Simulation summary

PBEsol on HSE06 bands + spin-orbit coupling predicts that zinc-blende BP (F-43m) has an electron mobility at 300 K (mean over directions) of 1383 cm²/(V s) and a hole mobility at 300 K (mean over directions) of 1013 cm²/(V s). In experiments on it, the electron mobility is 120 cm²/(V s) (zincblende, 300 K, drift mobility) and the hole mobility is 70 cm²/(V s) (sphalerite, low-temperature, 298 K).

PBEsol predicts that chalcopyrite CuAlS2 (I-42d) has an elastic constant C44 of 49.57 GPa, a Poisson's ratio (Hill average) of 0.325, a longitudinal speed of sound in a polycrystal of 6.248 km/s, a transverse speed of sound in a polycrystal of 3.180 km/s and an elastic Debye temperature of 404.3 K.

AM05 predicts that Ag1 Au2 Sn1 (P-6m2) has a density of states within about 0.2 eV of the Fermi level of 0.492 states/eV per atom and a mean Fermi velocity of 7.718 10⁵ m/s.

PBEsol predicts that Ru3Ag (P4/mmm) has an elastic constant C33 of 322.4 GPa, an elastic constant C44 of 137.9 GPa, a Poisson's ratio (Hill average) of 0.298, a longitudinal speed of sound in a polycrystal of 5.795 km/s, a transverse speed of sound in a polycrystal of 3.108 km/s and an elastic Debye temperature of 427.0 K.

r²SCAN predicts that O1 Zn1 (+2% (0001) biaxial strain, out-of-plane dimension fixed) has an electron effective mass of 0.18 m_e. When unstrained O1 Zn1 (hexagonal, P63mc) is measured, the electron mass is 0.27 m_e (300 K).

PBEsol gives tetragonal PbTiO3 (P4mm) (remark: doubtful) a lattice constant c of 4.259 Å and a shortest distance from O to its first shell of neighbours of 1.763 Å. Measurements on it find a = 3.905, c = 4.152 Å (tetragonal, 298 K).

PBEsol+D3(BJ) predicts that As1 B2 Sb1 (P-4m2) has a calculated smallest direct gap of 0.802 eV.

PBEsol gives Pd (Fm-3m) (+1.5% biaxial strain in the (001) plane) a density of 12.08 g/cm³, a mean distance to the nearest neighbour of 2.729 Å, a shortest distance from Pd to its first shell of neighbours of 2.729 Å, a longest distance from Pd to its first shell of neighbours of 2.781 Å and a strain normal to the (001) plane of -2.365 %. In experiments on unstrained Pd (Fm-3m), the density is 11.995 g/cm³ (293 K, X-ray).

PBEsol predicts that 3R-CaGe<sub>2</sub> has a volume of 23.4 Å³/atom.

PBEsol gives C2 Si1 Ti1 (P-4m2) (in the unit cell of GeSiC<sub>2</sub>) (remark: without LO-TO splitting) a highest zone-center phonon of 793 cm-1.

PBEsol gives PdSb2 (Pa-3) a bulk modulus of 103 GPa.

RPBE predicts that Al3 P2 Sb1 (I-4m2) ((001) in-plane biaxial strain of +1.6%) has a hole mass (harmonic mean over directions) of 0.286 m_e.

r²SCAN predicts that C2 V1 (P6/mmm) (in the unit cell of VB<sub>2</sub>) (remark: doubtful) has a lowest optical phonon at the zone centre (negative if imaginary) of -540.6 cm⁻¹.

PBEsol predicts that cubic perovskite CsHgF<sub>3</sub> has a lowest optical phonon at the zone centre (negative if imaginary) of 57.64 cm⁻¹.

PBE gives Al2 Cu1 Rh1 (Fm-3m) (remark: without LO-TO splitting) a highest zone-center phonon of 291 cm-1.

GW (G0W0 from PBE) gives rutile GeO2 (P42/mnm) (at 1.5 GPa) a calculated band gap of 3.72 eV. Experimentally, GeO2 (rutile, P42/mnm) at ambient pressure has a band gap of 4.68 eV.

rigid-ion Morse (force field) gives ZnAl<sub>2</sub>O<sub>4</sub> spinel a volume of 9.3 Å³/atom. In the lab, it shows a volume of 9.44 Å³/atom (diffraction).

PBEsol predicts that As1 B2 N1 (P-4m2) ((001) in-plane biaxial strain of -2%) has a shear modulus (Hill average) of 182.9 GPa, a Young's modulus (Hill average) of 434.5 GPa, an elastic constant C11 of 490.3 GPa, an elastic constant C12 of 73.71 GPa, an elastic constant C13 of 118.2 GPa and an elastic constant C33 of 491.6 GPa.

vdW-DF-C09 predicts that NiOsAl2 (P4/mmm) (remark: doubtful: the cell and its end members may not have kept one structure) has an energy of mixing from OsAl and NiAl in the Pm-3m structure of -46.72 meV/atom.

LDA predicts that B1 In1 N2 (P-4m2) (remark: without LO-TO splitting) has a highest zone-center phonon of 897 cm-1.

PBEsol predicts that Au1 Cu1 Sn1 (I4/mmm) (remark: without LO-TO splitting) has a highest zone-center phonon of 181 cm-1.

r²SCAN predicts that calcite (CaCO<sub>3</sub>) (at 10 GPa) has a volume of 11.1 Å³/atom. When CaCO3 (R-3c) at ambient pressure is measured, the volume is 12.26 Å³/atom (diffraction).

PBEsol gives B3N2Sb (I-4m2) a formation energy of -0.03 eV/atom.

PBEsol gives V2AlC MAX phase (P63/mmc) a resistivity at 300 K of 16.7 μΩ cm. Experimentally, it has a resistivity of 25 μΩ cm (211 MAX phase, 300 K).

PET-OMat-S (machine-learned potential) predicts that Al2 As2 In1 N1 (I-4m2) has a lowest optical phonon at the zone centre (negative if imaginary) of 56.84 cm⁻¹.

PBEsol predicts that C2 Ge1 W1 (P3m1) has a lowest optical phonon at the zone centre (negative if imaginary) of 102.0 cm⁻¹.

PBEsol predicts that Cd1 Mg5 (P-62m) has a volume of 21.6 Å³/atom.

PET-OMat-S (machine-learned potential) predicts that Cu1 P1 Zn1 (F-43m) has a shear modulus (Hill average) of 43.57 GPa, a Young's modulus (Hill average) of 112.4 GPa, an elastic constant C11 of 135.7 GPa, an elastic constant C12 of 65.59 GPa, an elastic constant C44 of 50.40 GPa and a Poisson's ratio (Hill average) of 0.289.

MACE-MPA-0 (machine-learned potential) gives B2 AuZn (remark: without LO-TO splitting) a highest zone-center phonon of 125 cm-1.

PBEsol gives cubic Laves phase ZrZn<sub>2</sub> (under uniaxial strain of -1% in the [001] direction) a density of states within about 0.2 eV of the Fermi level of 1.227 states/eV per atom, a Drude plasma energy (mean over directions) of 3.937 eV, a Drude plasma energy (in the basal plane) of 3.955 eV, a Drude plasma energy (along c) of 3.900 eV, a resistivity times mean free path, ρλ (mean over directions) of 9.652 10⁻¹⁶ Ω m² and a resistivity times mean free path, ρλ (in the basal plane) of 9.512 10⁻¹⁶ Ω m².

r²SCAN predicts that Si4 V1 W1 (P4/mmm) has a bulk modulus of 210 GPa.

LDA gives YCo3B2 (P6/mmm) a density of states within about 0.4 eV of the Fermi level of 0.621 states/eV per atom.